Computed values

DFT (PBE) run on SnSiO4 (space group No. 65), uniaxial strain ∥ [100]: +0.5% finished: strain energy = 0.251 meV atom⁻¹, axial stress under uniaxial loading (tensile positive) = 1.862 GPa
r2SCAN+rVV10 run on half-Heusler ScPdSb finished: lowest zone-center optical phonon frequency (negative if imaginary) = 170.8 cm⁻¹
DFT (PBE) run on NaCoPd2Si2 (space group Imm2) finished: maximum site-projected spin moment = 0.000 μ_B
SevenNet-0 (machine-learned potential) run on HgSbTe2 (space group No. 187) finished: mean atomic volume = 38 Å³/atom
EAM (force field) run on Cu2Al3 (space group P-3m1), +1.6% biaxial strain in the (0001) plane, other dimensions held (remark: without LO-TO splitting) finished: ω_max(Γ) = 282 cm⁻¹
PBE+U run on Er4EuRh6Sn18 (space group No. 216) finished: mean atomic volume = 24 Å³/atom
rVV10 run on NbMoSe4 (space group No. 51), at a pressure of 2 GPa finished: lattice parameter along the a axis = 12.64 Å, b = 3.404 Å, c-axis lattice parameter = 5.905 Å, theoretical density = 6.599 g/cm3, average nearest-neighbour interatomic distance = 2.582 Å, average Se-site bond length (3 nearest neighbors) = 2.592 Å
PBE+U run on CaEu2Ga3Si3 (space group No. 194) finished: computed Eg sampled on the k-grid (possibly larger than the full-zone gap, set to 0 when less than 0.1 eV) = 0.00 eV
SevenNet-l3i5 (machine-learned potential) run on Na2ZnSe2 (space group No. 14) finished: mean atomic volume = 25 Å³/atom
PBE+D3(BJ) run on HfPtSe4 (space group P2/m) finished: heat of formation = -0.8 eV per atom
WC run on Hg2Mn3O8 (space group No. 12) finished: computed bandgap = 0.6 eV
PBE+D3(BJ) run on ZnTe (space group No. 160) finished: mean atomic volume = 28 Å³/atom; vs experimental value: ZnTe (F-43m): volume = 28.22 Å³/atom (diffraction)
DFT (PBEsol) run on GaAl2N3 (space group No. 156), (10-10) biaxial strain, ε = +0.75% finished: mean atomic volume = 11 Å³/atom
HSE06@PBE run on MoW3Se6Te2, sheet finished: computed direct band gap = 1.845 eV
r2SCAN meta-GGA run on TaNb4CrN6 (space group No. 156) finished: lattice parameter along the a axis = 2.925 Å, c-axis lattice parameter = 16.92 Å, theoretical density = 9.123 g/cm3, average nearest-neighbour interatomic distance = 2.189 Å, shortest Nb–neighbor distance in the first coordination shell = 2.204 Å, longest Nb–neighbour distance in the first coordination sphere = 2.228 Å
DFT (PBEsol) run on CdSnO3 (space group R32), -3% biaxial strain in the (0001) plane finished: mean atomic volume = 13 Å³/atom
HSE06 hybrid DFT run on InS (space group No. 194) finished: computed direct band gap = 1.741 eV; vs experimental value: InS (orthorhombic, Pnnm): smallest direct gap = 2.58 eV (single crystal, 10 K, optical absorption)
DFT-LDA run on Ag2CuSn (space group Pmm2) (remark: without LO-TO splitting) finished: ω_max(Γ) = 200 cm⁻¹
PET-OMat-S (machine-learned potential) run on BiRuAl2O6 (space group No. 146) (remark: without LO-TO splitting) finished: ω_max(Γ) = 657 cm⁻¹
HSE06 hybrid DFT run on polar orthorhombic ZrO2, (100)-plane biaxial strain: +2%, cell clamped out of plane finished: computed direct band gap = 5.621 eV; vs experimental value: unstrained ZrO2 (monoclinic, P21/c): smallest direct gap = 5.3 eV (electron energy loss spectroscopy)
HSEsol run on CuC5N3H4S (space group No. 4), at a pressure of 4 GPa finished: computed bandgap = 2.4 eV
MACE-MPA-0 (machine-learned potential) run on Ag3AuCu2Sn2 (space group No. 38), at a pressure of 20 GPa finished: mean atomic volume = 15 Å³/atom
DFT (PBE) run on LaYSc2O6 (space group No. 225) (remark: doubtful: it includes the strain energy of another functional's geometry) finished: heat of formation = -3.2 eV per atom
DFT (PBEsol) run on HfZr3O8 (space group No. 115), uniaxial strain ∥ [110]: +2% finished: lattice parameter along the a axis = 3.605 Å, c-axis lattice parameter = 10.30 Å, theoretical density = 7.195 g/cm3, average nearest-neighbour interatomic distance = 2.078 Å, shortest Zr–neighbor distance in the first coordination shell = 2.081 Å, longest Zr–neighbour distance in the first coordination sphere = 2.081 Å